Simulation summary

| Formula | Symmetry | Case | Functional | Result | measured |
|---|---|---|---|---|---|
| SnGeSTe | R3m | Sb substituting for Te, 1 in 7 | DFT-r2SCAN | lattice constant a 4.081 Å; lattice constant c 22.41 Å; mean distance from the doped site to its 3 nearest neighbours 2.746 Å; change in volume per atom 0.168 % | - |
| ZrTiFe2H2 | #38 | - | DFT-PBE | lattice constant a 4.194 Å; lattice constant b 2.995 Å; lattice constant c 10.03 Å; density 6.663 g/cm³; mean distance to the nearest neighbour 1.875 Å; shortest distance between two atoms 1.730 Å | - |
| ZnGeN2 | #160 | - | DFT-PBEsol | lattice constant a 3.186 Å; lattice constant c 15.76 Å; density 5.968 g/cm³; mean distance to the nearest neighbour 1.880 Å; shortest distance between two atoms 1.796 Å | - |
| NbRu3 | P4/mmm | Co substituting for Ru (site 2 of 2), under -1.6% of biaxial strain in the (001) plane, 1 in 24 | DFT-PBEsol | lattice constant a 3.788 Å; lattice constant c 3.901 Å; mean distance from the doped site to its 12 nearest neighbours 2.677 Å; change in volume per atom -0.459 % | - |
| rhombohedral BaTiO3 | R3m | - | DFT-PBE | lattice constant a 5.740 Å; lattice constant c 7.087 Å | a = 5.654, c = 6.954 Å (diffraction) |
| LaNi2Si | #166 | - | DFT-PBEsol | lattice constant a 3.973 Å; lattice constant c 14.87 Å; density 6.966 g/cm³; mean distance to the nearest neighbour 2.494 Å; shortest distance between two atoms 2.342 Å | a = 4.026, c = 15.066 Å (293 K, diffraction) |
| Zn2SnSiO6 | #14 | Ga-on-Si substitution, substituted fraction x = 1/4 | DFT-PBEsol | lattice constant a 5.089 Å; lattice constant b 5.157 Å; lattice constant c 9.031 Å; mean distance from the doped site to its 6 nearest neighbours 1.958 Å; change in volume per atom 2.149 % | - |
| Mg3Zn5Te8 | #25 | Al-on-Zn substitution (site 3 of 3), substituted fraction x = 1/10 | DFT-r2SCAN | lattice constant a 4.461 Å; lattice constant b 17.81 Å; lattice constant c 6.203 Å; mean distance from the doped site to its 4 nearest neighbours 2.689 Å; change in volume per atom 1.091 % | - |
| GeSi2 | P3m1 | B substituting for Si (next to 4 Si), 1 in 36 | DFT-PBEsol | lattice constant a 3.871 Å; lattice constant c 9.467 Å; mean distance from the doped site to its 4 nearest neighbours 2.078 Å; change in volume per atom -1.736 % | - |
| Ge2SSe | #6 | - | r2SCAN+rVV10 | lattice constant a 4.489 Å; lattice constant b 7.415 Å; lattice constant c 10.81 Å; β of the conventional cell 90.19 ° | - |
| LuRuS2 | R-3m | - | DFT-PBE | lattice constant a 3.847 Å; lattice constant c 15.68 Å; density 8.433 g/cm³; mean distance to the nearest neighbour 2.533 Å; shortest distance between two atoms 2.484 Å | - |
| B2 ThP | - | - | DFT-r2SCAN | lattice constant a 3.558 Å; density 9.694 g/cm³; mean distance to the nearest neighbour 3.082 Å; mean distance from P to its 8 nearest neighbours 3.082 Å | ThP (cubic, Fm-3m): density 8.81 g/cm³ |
| SrSi6N8 | #44 | - | DFT-PBEsol | lattice constant a 7.888 Å; lattice constant b 9.301 Å; lattice constant c 4.813 Å | a = 7.855, b = 9.26, c = 4.801 Å (single crystal, single-crystal X-ray diffraction, on the paper's own axes) |
| Nb2W2S3Se5 | #156 | - | PBE+D3(BJ) | lattice constant a 3.296 Å; lattice constant c 24.90 Å | - |
| Cs2Pt3S4 | #69 | - | DFT-PBEsol | lattice constant a 6.417 Å; lattice constant b 10.91 Å; lattice constant c 13.58 Å; density 6.843 g/cm³; mean distance to the nearest neighbour 2.639 Å; mean distance from Pt to its 4 nearest neighbours 2.345 Å | a = 6.39, b = 10.86, c = 13.6 Å (diffraction, on the paper's own axes) |
| SnSi3CGe3 | #160 | - | DFT-PBE | lattice constant a 7.659 Å; lattice constant c 9.559 Å | - |
| A15 V3Si | Pm-3n | Ge substituting for Si, 1 in 8 | DFT-r2SCAN | lattice constant a 4.690 Å; mean distance from the doped site to its 12 nearest neighbours 2.654 Å; change in volume per atom 0.468 % | - |
| Mo | Im-3m | W substituting for Mo, 1 in 32 | DFT (LDA) | lattice constant a 3.111 Å; mean distance from the doped site to its 8 nearest neighbours 2.697 Å; change in volume per atom 0.083 % | - |
| BaAlGe | #187 | ε_biaxial = +2.25%, strain plane (0001) in the ordered-cell basis | DFT-PBE | lattice constant a 4.482 Å; lattice constant c 5.108 Å | unstrained BaAlGe (P-6m2): a = 4.351, c = 5.14 Å (experimental lattice constant quoted from Evans et al.) |
| vysotskite (PdS) | - | Au-on-Pd substitution (site 3 of 3), doped with 6.25% gold | DFT-PBE | lattice constant a 6.531 Å; lattice constant c 6.670 Å; mean distance from the doped site to its 4 nearest neighbours 2.396 Å; change in volume per atom 0.750 % | - |
| ScCl3 | - | isolated sheet | DFT-PBE | lattice constant a 6.479 Å; mean distance to the nearest neighbour 2.507 Å; height between the outermost atoms 2.862 Å; mean distance from Sc to its 6 nearest neighbours 2.507 Å | - |
| Ni | Fm-3m | - | DFT-PBEsol | lattice constant a 3.463 Å; density 9.389 g/cm³; mean distance to the nearest neighbour 2.449 Å; mean distance from Ni to its 12 nearest neighbours 2.449 Å | a = 3.524 Å (powder, standard reference value, from (222) reflection, X-ray diffraction), density 8.9 g/cm³ (fcc, 298 K) |
| Hf | - | (10-10) slab, with a thickness of about 11 Å | DFT-PBEsol | lattice constant a 3.157 Å; lattice constant b 4.989 Å; mean distance to the nearest neighbour 3.052 Å; height between the outermost atoms 8.906 Å | - |
| Hf5S6Se4 | P3m1 | - | PBE+D3(BJ) | lattice constant a 3.651 Å; lattice constant c 29.49 Å | - |
| TaMoS4 | #164 | Cr-on-Ta substitution, substituted fraction x = 1/6 | PBE+D3(BJ) | lattice constant a 3.209 Å; lattice constant c 24.00 Å; mean distance from the doped site to its 6 nearest neighbours 2.350 Å; change in volume per atom -1.304 % | - |
| TaNbAsP | #44 | - | DFT-PBE | lattice constant a 3.389 Å; lattice constant b 3.417 Å; lattice constant c 11.61 Å; density 9.380 g/cm³; mean distance to the nearest neighbour 2.563 Å; shortest distance between two atoms 2.533 Å | - |
| Pt2Pd4GeSi2 | #38 | Fe-on-Pt substitution (4-fold site), substituted fraction x = 1/8 | DFT-PBE | lattice constant a 3.601 Å; lattice constant b 11.22 Å; lattice constant c 6.616 Å; mean distance from the doped site to its 4 nearest neighbours 2.417 Å; change in volume per atom -1.186 % | - |
| GaAlN2 | #166 | C-on-N substitution, doped with 7.14% carbon | DFT-PBE | lattice constant a 2.961 Å; lattice constant c 14.53 Å; mean distance from the doped site to its 6 nearest neighbours 2.089 Å; change in volume per atom 1.116 % | - |
| PdNiSi2 | #11 | Ga-on-Si substitution (8-fold site), doped with 25% gallium | DFT-PBE | lattice constant a 5.575 Å; lattice constant b 3.284 Å; lattice constant c 6.095 Å; mean distance from the doped site to its 8 nearest neighbours 2.574 Å; change in volume per atom 1.888 % | - |
| Ge5SiN8 | #82 | O-on-N substitution (next to 2 Ge and 1 Si), doped with 12.5% oxygen | DFT-r2SCAN | lattice constant a 6.942 Å; lattice constant c 6.601 Å; mean distance from the doped site to its 3 nearest neighbours 1.946 Å; change in volume per atom 3.330 % | - |
| alpha-SnO | P4/nmm | - | rev-vdW-DF2 | lattice constant a 3.846 Å; lattice constant c 4.846 Å; density 6.242 g/cm³; mean distance to the nearest neighbour 2.246 Å; mean spacing of the layers 4.846 Å | a = 3.796 Å (litharge type (B10)), density 6.4 g/cm³ (tetragonal, PbO (red) type, X-ray) |
| HfPtSi | Pnma | Ti substituting for Hf, 1 in 8 | DFT-PBE | lattice constant a 6.577 Å; lattice constant b 3.894 Å; lattice constant c 7.560 Å; mean distance from the doped site to its 15 nearest neighbours 3.025 Å; change in volume per atom -0.888 % | - |